Al2NP in R3m, +2.4% biaxial strain in the (0001) plane, other dimensions held | vdW-DF-cx | calculated electronic band gap 0.0 eV
stannite SnZnAg2Te4, [001] axis strained uniaxially by -4.5% | HSEsol | calculated electronic band gap 0.2 eV
HgClI in P-4m2 | PBE+D3(BJ) | unit-cell edge length a 4.350 angstrom | c 10.78 angstrom | theoretical density 5.909 g/cm3 | average nearest-neighbor distance 2.691 angstrom | d_min(Hg–first shell) 2.556 angstrom | distance from Hg to its farthest first-shell neighbor 2.826 angstrom
Cd3PAs in Cmme | PBE | atomic volume 26 Å³/atom
AlB5P6 in Pm | rev-vdW-DF2 | ΔHf -0.3 eV per atom
InCd2AlO5 in P63/mmc, lattice parameters set to ScCd2InO5 values | r²SCAN | average nearest-neighbor distance 2.156 angstrom | average Al-site bond length (6 nearest neighbors) 2.192 angstrom
CrTiC in P3m1 | optB88-vdW | DOS within ~0.2 eV of EF 0.895 states/eV per atom | average electron speed at the Fermi level 1.696 10⁵ m/s | spin polarization P close to the Fermi level -8.78 % | maximum atom-resolved spin moment 0.397 Bohr magnetons
AgTaP2 in R-3m | PBEsol | DOS within ~0.2 eV of EF 0.350 states/eV per atom | average electron speed at the Fermi level 3.972 10⁵ m/s
ordered AlAs0.5Sb0.5 in P-4m2 | PET-OMat-S (machine-learned potential) | ΔHf -0.3 eV per atom
Pb3Ca in Pm-3m | RPBE | atomic volume 32 Å³/atom; vs experiment: volume 29.25 Å³/atom (diffraction)
titanium dioxide in Fm-3m, lattice parameters set to ZrO2 values | WC | direction-averaged hole mass mh (harmonic mean) 0.569 m_e; vs experiment: unstrained TiO2 (anatase, I41/amd): hole mass 0.8 m_e
HgZn5S6 in P3m1 | PET-OMat-S (machine-learned potential) | lowest optical phonon frequency at Γ (imaginary shown as negative) 30.35 cm^-1